Within GGA-PBEsol, Al5P3As2 (space group Cm) is found to have an average volume per atom of 21 Å³ per atom.

Within PET-OMat-S (machine-learned potential), Cu₂MnGaSe₄ (space group I-4) is found to have an average volume per atom of 22 Å³ per atom.

Measurements on Mg2As2O7 (C2/m) find a volume of 11.77 Å³/atom (diffraction). Within GGA-PBE, thortveitite-type magnesium pyroarsenate is found to have an average volume per atom of 13 Å³ per atom.

Within AM05, Mg₁₀GeBi (space group C2) (+2.4% biaxial strain parallel to (001)) is found to have an average volume per atom of 23 Å³ per atom.

Experiment gives Si (Fd-3m) a volume of 20.02 Å³/atom (298 K, diffraction). Si (silicon) (space group C2/m) was studied in PET-OMat-S (machine-learned potential), where its average volume per atom equals 21 Å³ per atom.

YNiC₂ (space group Amm2) (-3% biaxial strain parallel to (001)) was studied in GGA-PBEsol, where its average volume per atom equals 11 Å³ per atom.

LaYO₃ (lanthanum yttrium oxide) (space group P-3m1) was studied in GGA-PBE, where its average volume per atom equals 15 Å³ per atom.

Hf2VRh (space group P4/mmm) (P4/mmm order with 67% unlike pairs) was studied in GGA-PBEsol, where its average volume per atom equals 17 Å³ per atom.

Zr₃Ge₃N₈ (space group C2) was studied in PET-MAD-S 1.6 (machine-learned potential), where its average volume per atom equals 13 Å³ per atom.

Within DFT-LDA, AgBSi (space group P63/mmc) is found to have an average volume per atom of 13 Å³ per atom.

Within PET-OMat-S (machine-learned potential), HfVNb₂N₄ (space group P2/m) is found to have an average volume per atom of 11 Å³ per atom.

Ru₂CoNi (space group P2/m) was studied in GGA-PBEsol, where its average volume per atom equals 12 Å³ per atom.

Within Stillinger-Weber (force field), Hg₂STe (space group P3m1) is found to have an average volume per atom of 29 Å³ per atom.

Within RPBE, SnCSi₆ (space group P-42m) (under uniaxial strain of +1.5% in the [001] direction) is found to have an average volume per atom of 19 Å³ per atom.

Within PET-MAD-S 1.6 (machine-learned potential), RuAs₄ (space group P2₁/c) (+1% biaxial strain parallel to (100)) is found to have an average volume per atom of 19 Å³ per atom.

Zn₂BiNbN₄ (space group Pm) (-0.75% biaxial strain parallel to (010)) was studied in PET-OMAD-S (machine-learned potential), where its average volume per atom equals 13 Å³ per atom.

Within PBE+D3, PbHg₆S₇ (space group R3m) is found to have an average volume per atom of 28 Å³ per atom.

Ru₃RhCo₂Al₆ (space group Cm) (-1.2% biaxial strain parallel to (001)) was studied in GGA-PBEsol, where its average volume per atom equals 12 Å³ per atom.

zinc-blende SiGe was studied in GGA-PBE, where its average volume per atom equals 22 Å³ per atom.

Within RPBE, Ni₂InSb (space group Immm) (at a pressure of 2 GPa) is found to have an average volume per atom of 16 Å³ per atom.

ZnCuCo₄S₈ (space group F-43m) was studied in GGA-PBE, where its average volume per atom equals 16 Å³ per atom.

Within GGA-PBEsol, Ta₂VC₂ (space group R-3m) is found to have an average volume per atom of 12 Å³ per atom.

Pb2TiSnO6 (space group P4/mmm) was studied in GGA-PBEsol, where its average volume per atom equals 13 Å³ per atom.

Within GGA-PBEsol, SiGe11 (space group P3m1) is found to have an average volume per atom of 23 Å³ per atom.